Computed values

CrSCl (P3m1) (at 4 GPa) was studied in HSE06, where its net magnetization equals 1.00 μB per atom. cubic InCoMn2 (F-43m) was studied in WC (remark: doubtful), where its net magnetization equals 0.49 μB per atom. When InCoMn2 (F-43m) is measured, the saturation moment per atom is 0.475 μB (polycrystal, 5 K, SQUID). tetragonal UGeS (P4/nmm) was studied in r2SCAN, where its net magnetization equals 0.82 μB per atom. tetragonal Co4PtFeMn4 (P4mm) was studied in r2SCAN, where its net magnetization equals 2.09 μB per atom.